Simulation summary

[PET-MAD-S 1.6 (machine-learned potential)] In2 N1 P1 (P3m1, No. 156) (remark: without LO-TO splitting): highest-frequency Γ mode without LO–TO splitting = 501 cm⁻¹
[LDA] Cd3 Ge1 In2 O8 (Cm, No. 8), uniaxial ε_[100] = -3%, ε⊥ = 0 (remark: doubtful): total energy per atom referenced to zero strain = 9.873 meV atom⁻¹
[PBE] TiRuV4W2O20 (Pm), -1.2% uniaxial strain along [001]: unit-cell parameter a = 6.870 Å, b-axis length = 5.517 Å, c lattice constant = 11.68 Å, ρ = 3.905 g/cm³, mean NN distance = 1.754 Å, minimum first-shell coordination distance d_min of O = 1.677 Å
[PET-MAD-S 1.6 (machine-learned potential)] K1 Li1 N2 Pb1 (P-4m2, No. 115): elastic constant C44 = 3.87 GPa
[PET-OMat-S (machine-learned potential)] ordered Zr0.5Ti0.5N (Cm, No. 8): average volume per atom = 11.0 Å³/atom
[LDA] Cl1 Cs1 I1 Li1 (R3m, No. 160): CBM effective mass = 0.40 m₀
[LDA] Ga1 In3 S1 Se3 (P3m1, No. 156), ε_biax = +1.6% in the (0001) plane: average volume per atom = 26.6 Å³/atom
[MACE-MPA-0 (machine-learned potential)] F3 Fe1 Na1 (Cmcm, No. 63), ε_biax = +1% in the (010) plane: total energy per atom referenced to zero strain = 0.735 meV atom⁻¹, mean in-plane stress σ∥ (positive = tensile) = 0.913 GPa
[PBEsol+D3] B3 AlP, -0.8% axial strain in the [110] direction: average volume per atom = 20.4 Å³/atom
[LDA] Hf1 N3 Ti1 Zr1 (Imm2, No. 44): DOS near EF (about ±0.2 eV) = 0.389 states/eV per atom
[MACE-MPA-0 (machine-learned potential)] InGa7P5As3 (Cm): Debye temperature (elastic) = 346.9 K
[r2SCAN] Fe1 Lu1 Mo2 O8 (P1, No. 1): magnetization M = 0.37 μB per atom
[MACE-MPA-0 (machine-learned potential)] Co5 Fe1 Pt6 (Cmmm, No. 65): average volume per atom = 13.6 Å³/atom
[r2SCAN] H2 O6 Te1 Zr1 (R-3, No. 148) (remark: doubtful): reciprocal of the direction-averaged inverse hole effective mass = 1.113 m₀
[LDA] O4 Ti1 V1 (I-4m2, No. 119): DOS near EF (about ±0.2 eV) = 0.541 states/eV per atom, spin polarisation near the Fermi level = 91.15 %, largest local spin magnetic moment μ_spin = 1.013 Bohr magnetons
[PBEsol] Hf1 O2 (Pnma, No. 62), at the lattice parameters of TiO2 (remark: doubtful): reciprocal of the direction-averaged inverse hole effective mass = 2.801 m₀
[PBEsol] Na2 O4 Si1 Zn1 (C2221, No. 20) (remark: doubtful): reciprocal of the direction-averaged inverse hole effective mass = 3.785 m₀
[PBE] WReO6 (P4/mmm): DOS near EF (about ±0.2 eV) = 0.177 states/eV per atom
[SevenNet-l3i5 (machine-learned potential)] Na1 P2 Sb1 (Fd-3m, No. 227): G_VRH = 12.09 GPa, Young's modulus (Voigt–Reuss–Hill average) = 34.33 GPa, elastic constant C11 = 84.29 GPa, elastic constant C12 = 64.54 GPa, elastic constant C44 = 13.84 GPa
[WC] rutile SnO2 (P42/mnm): average volume per atom = 12.6 Å³/atom [experimental value: volume 11.91 Å³/atom (diffraction)]
[r2SCAN] CaBe2Ge2-type SrPt2As2: DOS near EF (about ±0.2 eV) = 0.547 states/eV per atom
[PBE] LiAsF6 (R-3), +2% biaxial strain in the (10-10) plane: calculated direct band gap = 4.942 eV
[LDA] Al1 Ca1 F6 Li1 (P-31c, No. 163), ε_biax = -1.5% in the (0001) plane (remark: doubtful): reciprocal of the direction-averaged inverse hole effective mass = 8.001 m₀
[PBE] Hg2 Mg1 Se6 Zn3 (Cc, No. 9): calculated energy band gap = 0.57 eV